DFT results

Calculations on PbLaAgCl6 in P3, #143 with HSE06 yield a calculated electronic band gap of 4.97 eV.

With r²SCAN, we obtain for BaPtSb in P-6m2, #187 an electron-phonon resistivity at 300 K of 43.5 uOhm cm.

With r²SCAN+rVV10, we obtain for CuAlI4 in P-43m, #215 a mean atomic volume of 35.4 Å3/atom.

Calculations on BiSeBr in Pnma with HSE06 yield a calculated electronic band gap of 1.95 eV. Experimentally, it has an optical gap of 1.5 eV (light polarised E parallel to c).

With r²SCAN, we obtain for LiBe2F5 in P21, #4 a density of 2.31 g/cm^3, a decomposition energy ΔE_d (compound minus competing phases) of 13 meV/atom and a cohesive energy E_c of 5.11 eV atom⁻¹.

Calculations on TiRhP in Pnma with r²SCAN yield a majority-minus-minority spin polarisation of the current of 0.0 %, a lowest Drude plasma frequency in any crystal direction of 1.04 eV, a free-carrier plasma frequency along the direction where it is highest of 1.20 eV, a resistivity–mean free path product of 95.8 10⁻¹⁶ Ω m², a ρλ along the best axis of 87.3 10⁻¹⁶ Ω m² and a ρ × λ (worst-case axis) of 110.3 10⁻¹⁶ Ω m².

With r²SCAN, we obtain for PbV2O6 in C2/m a static ε_r of 20.1.

With HSE06, we obtain for cubic thallium hexafluorosilicate a calculated E_g^dir of 6.25 eV, a density of 5.66 g/cm^3 and a decomposition energy ΔE_d (compound minus competing phases) of -58 meV/atom. When it is measured, the density is 5.72 g/cm³.

Calculations on Ga4GeSiS4 in P3m1 with r²SCAN+D4 yield an effective mass of electrons of 0.24 mₑ.

With r²SCAN, we obtain for TiRh6Ir3 in C2/m, #12 a formation energy from the elements of -0.28 eV atom⁻¹.

With r²SCAN, we obtain for ZnBe3Te4 in P-4m2 a formation energy from the elements of -0.48 eV atom⁻¹.

With an independent-particle absorption spectrum (r²SCAN+rVV10, shifted to HSE06's gap), we obtain for BaGeO3 in P-1 (gap: HSE06, wavelength: 589, thickness: 500) a calculated offset of the absorption edge above E_g of 0.31 eV, an index of refraction at 589 nm of 1.76 and a Δn at 589 nm of 0.009. Experimentally, BaGeO3 (hexagonal) has a refractive index of 1.678 (at 589 nm, least principal value).

With r²SCAN, we obtain for Sr(PF6)F in P-1, #2 a mean atomic volume of 13.0 Å3/atom.

Calculations on SrAg in Cmcm, #63 with PBE yield a mean atomic volume of 32.2 Å3/atom. In the lab, SrAg (Pnma) shows a volume of 31.59 Å³/atom (diffraction).

Calculations on Hg2InNbF6 in R3, #146 with r²SCAN yield a mean atomic volume of 19.8 Å3/atom.

Calculations on RbCd2As2H in I4mm, #107 with r²SCAN yield a density of 5.08 g/cm^3.